At the DFT (PBEsol) level, Cd2Mn2SeTe3 (space group Cm) (+3% biaxial strain in the (001) plane) shows a maximum local spin moment of 4.175 μ_B, a strain energy E_s of 7.831 meV/atom and a mean in-plane normal stress in the tension-positive convention of 1.405 GPa.

At the DFT (PBEsol) level, NiMo (space group #123) shows a density of electronic states g(E) within roughly 0.2 eV on either side of the Fermi level of 1.041 states/eV per atom and an average Fermi velocity of 4.094 10⁵ m/s.

According to DFT (PBEsol), Cs3ZnBr5 (space group #140) (-3% biaxial strain in the (001) plane) has a mean atomic volume of 37 Å³/atom.

At the r2SCAN meta-GGA level, K3TaO8 (space group #121) (+1.6% biaxial strain in the (001) plane, other dimensions held) shows an avg. NN distance r_NN of 1.856 angstrom, a min. Ta–1NN distance of 2.011 angstrom and a maximum first-shell Ta–neighbour separation r_max of 2.064 angstrom.

At the BLYP level, ordered Sn0.75Si0.25O2 (space group #47) shows a calculated direct band gap of 0.953 eV.

At the AM05 level, MoSi2-type Hf2Cu (space group #139) shows a mean atomic volume of 18 Å³/atom. Measurements on it find a volume of 18.64 Å³/atom (diffraction).

At the r2SCAN meta-GGA level, In2GaYN4 (space group #6) (at 6 GPa) shows a hole effective mass (harmonic mean over directions) of 1.752 mₑ.

According to vdW-DF-C09, luzonite Al0.25Ga0.75As (space group #215) has a mean atomic volume of 23 Å³/atom.

According to rVV10, GeScGaS4 (space group #160) has a density of electronic states g(E) within roughly 0.2 eV on either side of the Fermi level of 0.206 states/eV per atom.

At the PBE+D3(BJ) level, Bi3SbSe6 (space group #166) shows a wavenumber of the lowest-lying optical phonon at the Brillouin zone centre (negative if imaginary) of 41.38 cm-1.

According to PBE0, HgZnSiSe2S2 (space group #81) (+1.5% biaxial strain in the (110) plane) has a calculated bandgap of 2.7 eV.

At the MACE-MPA-0 (machine-learned potential) level, Ga2AlN3 (space group #36) (-0.8% biaxial strain in the (001) plane) shows a mean atomic volume of 11 Å³/atom.

At the DFT (PBE) level, ordered Ta0.5Nb0.5Co2 (space group #216) shows an enthalpy of formation of -0.2 eV atom⁻¹.

According to DFT (PBEsol), D0a Cu3Al (-3% biaxial strain in the (001) plane, other dimensions held) has a density of electronic states g(E) within roughly 0.2 eV on either side of the Fermi level of 0.292 states/eV per atom, a strain energy E_s of 26.31 meV/atom and a mean in-plane normal stress in the tension-positive convention of -12.27 GPa.

At the HSE06@PBE level, gamma-tellurium dioxide (space group #19) (+2.4% uniaxial strain along [100], other dimensions held) shows a calculated direct band gap of 4.377 eV. In experiments on unstrained TeO2 (alpha-TeO2 (paratellurite), P41212), the smallest direct gap is 3.79 eV (powder, diffuse reflectance spectroscopy).

According to r2SCAN meta-GGA, YLuAl2O6 (space group P-3m1) has an a of 3.414 angstrom, a lattice parameter c of 11.44 angstrom, a calculated density of 5.954 g/cm^3 and an avg. NN distance r_NN of 1.927 angstrom.

According to DFT (PBE), Zn3SSeTe (space group P3m1) has a hole effective mass (harmonic mean over directions) of 0.207 mₑ.

At the r2SCAN meta-GGA level, a 2D sheet of SnBiSbTe4 (+3% biaxial strain in its plane) (remark: doubtful) shows a conduction band minimum below the vacuum level of 4.7 eV.

At the EAM (force field) level, FePtPdNi (space group #47) (-4.5% biaxial strain in the (010) plane) shows a mean atomic volume of 12 Å³/atom.

According to HSE06 hybrid DFT, a sheet of In3GaTe4 (-3% biaxial strain in its plane) has a calculated direct band gap of 2.112 eV.

According to WC, ZrWN2 (space group #164) has a density of electronic states g(E) within roughly 0.2 eV on either side of the Fermi level of 0.281 states/eV per atom and an average Fermi velocity of 3.983 10⁵ m/s.

According to DFT (PBE), cubic perovskite yttrium orthoaluminate has an enthalpy of formation of -3.2 eV atom⁻¹. Experiment gives YAlO3 (perovskite, Pnma) a formation enthalpy of -1813.4 kJ/mol (298 K).

At the PET-MAD-S 1.6 (machine-learned potential) level, NbSi7C8 (space group #156) (+1.5% biaxial strain in the (0001) plane) shows a strain energy E_s of 7.783 meV/atom and a mean in-plane normal stress in the tension-positive convention of 7.517 GPa.

According to PBE+U, GdCu4Ga4Al4 (space group #139) has an a of 8.783 angstrom and a lattice parameter c of 5.294 angstrom.

At the PET-MAD-S 1.6 (machine-learned potential) level, HfSiC2 (space group #8) (+1.2% shear strain between [001] and [010]) shows a strain energy E_s of 0.262 meV/atom and a shear stress σ_s of 0.489 GPa.

According to HSE06@PBE, Cs2SiCl2F4 (space group #139) (+0.5% biaxial strain in the (110) plane) has a calculated direct band gap of 6.976 eV.

According to DFT (PBEsol), HfCoNiSi2 (space group #119) has a mean atomic volume of 13 Å³/atom.

At the PBE+U level, Cs2KMnF6 (space group #139) shows a calculated lowest unoccupied minus highest occupied band energy on the Brillouin-zone sampling grid (can exceed the band gap, 0 if smaller than 0.1 eV) of 1.74 eV.

According to MACE-MPA-0 (machine-learned potential), Cd2In2O5 (space group #164) (remark: doubtful: it includes the strain energy of another functional's geometry) has an enthalpy of formation of -1.4 eV atom⁻¹.

At the PBE+D3(BJ) level, cesium lead triiodide (space group #221) (at 2 GPa) shows a conduction-band effective mass of 0.12 mₑ.

At the HSE06 hybrid DFT level, ordered MnSe0.5Te0.5 (space group #187) shows a maximum local spin moment of 4.388 μ_B.

At the r2SCAN meta-GGA level, Cr3TaCN3 (space group #156) (+1.6% uniaxial strain along [0001]) shows a density of electronic states g(E) within roughly 0.2 eV on either side of the Fermi level of 0.395 states/eV per atom, a strain energy E_s of 5.091 meV/atom and a uniaxial stress (tension positive) of 11.38 GPa.